Calculated properties

compound  symmetry  system  experiment  functional  remark  result
As2CuO4  #130  -  As2CuO4 (tetragonal trippkeite (schafarzikite type), P42/mbc): highest zone-centre phonon 806.4 cm⁻¹ (295 K, Raman spectroscopy)  PBEsol  not the ground state; without LO-TO splitting  highest optical phonon frequency at Γ 668 cm-1
antiperovskite tetracobalt nitride  -  uniaxially strained by -2% along [111]  -  PET-OMat-S (machine-learned potential)  -  frequency of the lowest Γ-point optical mode (negative values denote imaginary frequencies) 98.58 cm-1
HfMgPd2  #225  -  -  HSE12+SOC  without LO-TO splitting  highest optical phonon frequency at Γ 263 cm-1
Al3NiTa2  #194  under 20 GPa  -  SOGGA  -  DOS near EF (about ±0.4 eV) 0.395 states/eV per atom
Se2TeY2  #164  -  -  HSE06  -  calculated smallest direct gap 2.434 eV; hole effective mass mh* harmonically averaged over directions 0.306 m_0
nickel monosilicide  #12  -  -  PBEsol  -  frequency of the lowest Γ-point optical mode (negative values denote imaginary frequencies) 175.2 cm-1
actinium oxide  #164  under 16 GPa  Ac2O3 (P-3m1) at ambient pressure: volume 18.16 Å³/atom (diffraction)  HSE06  -  average volume per atom 16.1 Å3/atom
Ga3LaNi  #107  -  -  SOGGA  -  DOS near EF (about ±0.2 eV) 0.492 states/eV per atom
CuGaSrZn  #160  -  -  PBEsol  -  formation energy per atom -0.25 eV/atom
ordered Hf0.5Zr0.5SSe  #1  -  -  r2SCAN+D3(BJ)  -  lattice constant a 3.708 Å; unit-cell edge length b 6.425 Å; unit-cell parameter c 7.079 Å; density 5.684 g/cm3; mean NN distance 2.585 Å; average bond length from Zr to its 6 closest atoms 2.625 Å
KScS2  P-3m1  -  -  LDA  -  effective mass of electrons 0.71 m_0
ordered NaZnP0.5As0.5  #187  -  -  PBEsol  without LO-TO splitting  highest optical phonon frequency at Γ 310 cm-1